First-principles data

At the PBE level, Sc$_2$In$_2$GaN$_5$ (space group Cm, monoclinic) shows a mean atomic volume of 12 Å³ per atom. According to PET-OMat-S+D3(BJ) (machine-learned potential), BaCu$_2$PI (space group I4mm, tetragonal) has a mean atomic volume of 23 Å³ per atom. At the PBEsol level, face-centered cubic Ta shows a mean atomic volume of 18 Å³ per atom. As measured, Ta (P-421m) has a volume of 18.41 Å³/atom (diffraction). According to PBEsol, CoPdSi2 (space group P21) (+1% biaxial strain in the (001) plane) has a mean atomic volume of 12 Å³ per atom. According to PBE, MgZn3S3Se (space group R3m) has a mean atomic volume of 22 Å³ per atom. According to PBE+D3(BJ), B8 MgTe has a mean atomic volume of 25 Å³ per atom. In the lab, MgTe (P63mc) shows a volume of 32.42 Å³/atom (diffraction). According to PET-OMAD-S (machine-learned potential), In$_4$AlBP$_6$ (space group P3m1, trigonal) has a mean atomic volume of 22 Å³ per atom. At the optB88-vdW level, CaMgCd$_2$Cl$_8$ (space group P2/m, monoclinic) shows a mean atomic volume of 25 Å³ per atom.